Simulation summary

| compound | space group | case | method | calculated smallest valence-to-conduction band gap at the same k-point [eV] | observed |
|---|---|---|---|---|---|
| LiH2OCl | Cmcm | +0.75% biaxial strain in the (100) plane | DFT-r2SCAN | 6.130 | - |
| tetragonal TiPbO₃ | - | (110) biaxial strain, ε_∥ = -1.5%, ε_⊥ = 0 | DFT-PBE | 2.000 | - |
| Cd₃S₂Se | P3m1 | +1% strain applied along the [0001] axis | HSE06@PBE | 1.431 | - |
| KTlBr2 | P-3m1 | on the lattice of KTlI2 | PBE0 | 4.899 | - |
| scandium tantalum chloride ScTaCl₈ | P2 | under +4.5% shear between [010] and [100] | DFT-PBE | 2.118 | - |
| MoSSe | - | 2D sheet | DFT-PBEsol | 1.684 | - |
| GeTe | - | 2D sheet | HSE06@PBE | 1.207 | - |
| ordered Mg₀.₅Zn₀.₅O | Cm | - | HSE06@PBE | 3.646 | Mg0.5Zn0.5O (alloy, P63mc): band gap = 4.5 eV (film) |